Simulation summary

vdW-DF-C09 gives In substituting for Pt (site 2 of 3) in Pt3SSe5 [P3m1] (1 in 12) an average DOS within approximately ±0.4 eV of the Fermi level of 0.225 states/eV per atom.
LDA predicts that v_Ga (q = 0) in cubic Ga₄AsP₃ [P4̄3m] (32-atom cell, from the pure elements) (remark: doubtful: it includes the strain energy of another functional's geometry) has a defect formation enthalpy ΔHf of 4.40 eV.
PBEsol gives the (112̄0) face of trigonal Sn₃CGe₂ [P3m1] (8.1 Å film) an E_vac − E_CBM of 4.27 eV.
LDA predicts that orthorhombic Cd₅S₄Se [Imm2] (remark: doubtful: it includes the strain energy of another functional's geometry) has a formation energy per atom of -0.62 eV atom⁻¹.
PBE predicts that v_Ga (q = 0) in spinel ZnGa₂O₄ [Fd3̄m] (28-atom cell) has a calculated maximum gap around the Fermi energy of 1.813 eV and a calculated occupied-unoccupied gap of 0.000 eV.
rigid-ion Morse (force field) gives the (001) surface of ZrGeO4 [I41/a] (10.7 Å film) an E_surf of 1.44 J/m².
PET-OMat-S (machine-learned potential) gives monoclinic Ni₃Sn₄ [C2/m] a V/N of 18.2 Å3/atom. Measurements on it find a volume of 17.86 Å³/atom (diffraction).
r2SCAN gives Oᵢ (q = 0) in r-BN [R3m] (50-atom cell, N-rich) (remark: doubtful: it includes the strain energy of another functional's geometry) a defect formation enthalpy ΔHf of 1.79 eV.
r2SCAN gives a neutral Au-on-Cu antisite (12-fold site) in AuCuSb [Pmm2] (24-atom cell, from the pure elements) (remark: doubtful: it includes the strain energy of another functional's geometry) a defect formation enthalpy ΔHf of 0.09 eV.
PBE gives the (112̄0) face of hexagonal TaVN₂ [P6̄m2] (7.2 Å film) a work function φ of 4.26 eV.
r2SCANh gives rhombohedral GaIn₃O₆ [R3] a calculated maximum gap around the Fermi energy of 2.844 eV and a calculated occupied-unoccupied gap of 2.844 eV.
WC gives a 2D form of monoclinic LuNbSe₆ [Pm] (1 layer) (remark: doubtful) an average DOS within approximately ±0.2 eV of the Fermi level of 0.222 states/eV per atom.
PBEsol gives the (110) face of monoclinic Fe₃Ni₂ [C2/m] (3.7 Å film) an E_surf of 2.75 J/m².
r2SCAN+D3(BJ) gives a 2D form of monoclinic BiSbSeTe₂ [P2/m] (2 layers) a VBM depth below vacuum of 5.10 eV.
PBE+D3(BJ) predicts that a 2D form of rhombohedral InGaSSe [R3m] (4 layers) has a mean NN distance of 2.508 Å, a vertical distance between the top and bottom atoms of 29.02 Å and an average layer-to-layer distance of 8.002 Å.
PBE predicts that Ti_In (site 3 of 3) in tetragonal In₅AsSb₄ [I4̄m2] (20% Ti) has a total spin moment per cell of 0.919 Bohr magnetons and a largest on-site spin moment of 0.762 Bohr magnetons.